Simulation summary

Pr$_2$SiN$_3$ in No. 64 by r²SCAN (remark: 4f moments left out) -> net spin moment 0.0 Bohr magnetons per atom
Bi$_3$Ga$_5$O$_{12}$ in No. 230, H interstitial defect (H$_\text{i}$) by derived from the study of a defect (r2SCAN, against HSE06's band edges), and from the study of self-trapping (r2SCAN, with the carrier's self-interaction removed) -> energy change on substituting a proton for a hole -0.96 eV
SrGa2O4 in P21 by r²SCAN -> net spin moment 0.0 Bohr magnetons per atom
LiMg$_3$Zn in No. 63 by r²SCAN -> E$_{form}$ -0.1 eV per atom
gurimite (Ba$_3$V$_2$O$_8$), (01-15) surface plane by r²SCAN -> specific surface energy 0.6 J/m²
tetragonal TlInTe$_2$ by HSE06 -> computed E$_g$ (direct) 1.08 eV
LiSrSb in No. 62, (2 1 0) surface plane by r²SCAN -> ionization potential 4.0 eV
Ba3Ti3O6(BO3)2 in P-62m by r²SCAN -> cell volume per atom 13 Å3/atom [experimental value: volume = 13.03 Å³/atom (diffraction)]